First-principles data

| Crystal | Space group | Case | experiment | Method | Computed band gap [eV] |
|---|---|---|---|---|---|
| zinc-blende GaAs | F-43m | - | band gap 1.43 eV (bulk) | r2SCAN | 0.67 |
| HgSO4 | Pmn21 | with the lattice vectors of CdSO4 | unstrained HgSO4 (Pmn21): band gap 4.13 eV (298 K, UV-Vis-NIR transmittance) | HSE06@PBE | 3.23 |
| AuBiO<sub>2</sub> | P4mm, tetragonal | - | - | optB88-vdW | 0.00 |
| InAl<sub>5</sub>N<sub>6</sub> | Cm, monoclinic | ε<sub>biax</sub> = +2.4% in the (100) plane | - | HSE06@PBE | 3.82 |
| InF<sub>3</sub> | Pm-3m, cubic | with the lattice vectors of ScF<sub>3</sub> | unstrained InF3 (R-3c): band gap 8.2 eV | LDA | 4.26 |
| TaNb<sub>2</sub>C<sub>3</sub> | Amm2, orthorhombic | - | - | optB88-vdW | 0.00 |
| Pt<sub>6</sub>ZnAl | P4/mmm, tetragonal | with the lattice vectors of Pt<sub>6</sub>ZnSn | - | PBE | 0.00 |
| InGaN2 | P3m1 | - | In0.5Ga0.5N (alloy, wurtzite, P63mc): band gap 1.75 eV (film, 295 K, optical absorption) | HSE06+D3(BJ) | 1.44 |
| GaNbO<sub>4</sub> | C2/m, monoclinic | ε<sub>biax</sub> = +1.5% in the (010) plane | - | HSE06@PBE | 5.59 |
| ordered Cd<sub>0.5</sub>Zn<sub>0.5</sub>F<sub>2</sub> | Cmmm, orthorhombic | - | - | HSE06 | 5.26 |
| MgCdZnO<sub>3</sub> | P3m1, trigonal | - | - | GW (G₀W₀@PBE) | 1.20 |
| RuAl | P2<sub>1</sub>3, cubic | with the lattice vectors of RuSi | unstrained RuAl (Pm-3m): band gap 0 eV (metallic, no gap) | rev-vdW-DF2 | 0.00 |